r2SCAN+U predicts that Gd2Mo2O7 (space group I41/a) has a volume of 12.7 Å³ per atom. r²SCAN gives AgAlTi2O6 (space group P2_1/m, no. 11) a volume of 11.6 Å³ per atom. r²SCAN gives Fe5GeSi4 (space group R-3m, no. 166) a volume of 10.6 Å³ per atom. r²SCAN gives CrNiSi (space group Cmcm, no. 63) a volume of 11.9 Å³ per atom. r2SCAN+U gives MgCd(SeO3)2 (space group R3) (no spin) a volume of 12.8 Å³ per atom. r²SCAN predicts that CeYPaO6 (space group P3m1) has a volume of 13.2 Å³ per atom. r2SCAN+U gives CuMgFeO3 (space group P3m1, no. 156) a volume of 11.6 Å³ per atom. r2SCAN+U predicts that Co2InAlO6 (space group R3, no. 146) (treated as non-magnetic) has a volume of 10.4 Å³ per atom. r²SCAN predicts that CaZrP2 (space group R-3m) has a volume of 21.3 Å³ per atom. GGA-PBEsol gives BaCoN (space group Cmcm) a volume of 20.1 Å³ per atom. r²SCAN gives K3Ir2O6F3 (space group R-3c, no. 167) a volume of 15.4 Å³ per atom. r²SCAN gives orthorhombic MnP (space group Pnma, no. 62) a volume of 12.3 Å³ per atom. Experiment gives it a volume of 12.34 Å³/atom (diffraction). r2SCAN+D4 gives trigonal Ge2Sb2Te5 a volume of 31.5 Å³ per atom. r²SCAN gives TaNbO4 (space group P2_1, no. 4) a volume of 11.7 Å³ per atom. r2SCAN+U predicts that Lu3GaO6 (space group Ia-3, no. 206) has a volume of 12.9 Å³ per atom. r2SCAN+rVV10 gives Sr3PbSe4 (space group Cmcm, no. 63) a volume of 29.9 Å³ per atom. r²SCAN gives TiFeAl (space group P-3m1, no. 164) a volume of 13.6 Å³ per atom. r2SCAN+rVV10 predicts that IrO(OH) (space group Pnma, no. 62) has a volume of 8.7 Å³ per atom. r2SCAN+rVV10 predicts that MnGaAlTe4 (space group P-1, no. 2) has a volume of 32.0 Å³ per atom. r2SCAN+U+rVV10 predicts that GaSnF7 (space group P-1, no. 2) has a volume of 11.6 Å³ per atom. r²SCAN predicts that Cs2KMoOF5 (space group I4mm, no. 107) has a volume of 19.3 Å³ per atom. r²SCAN gives Lu2RuO6 (space group Pbca, no. 61) a volume of 12.1 Å³ per atom. r²SCAN gives ThCr2Si2C (space group P4/mmm, no. 123) a volume of 14.5 Å³ per atom. r²SCAN gives Sr4SiSe2 (space group C2/m, no. 12) (treated as non-magnetic) a volume of 34.5 Å³ per atom.